Na3Y3(BO3)4 (P63mc): calculated and measured properties

Volume
- experiment: 13.59 Å³/atom (293 K, diffraction)
- calculated, r²SCAN: 13.64 Å³/atom
- calculated, r²SCAN+rVV10: 13.51 Å³/atom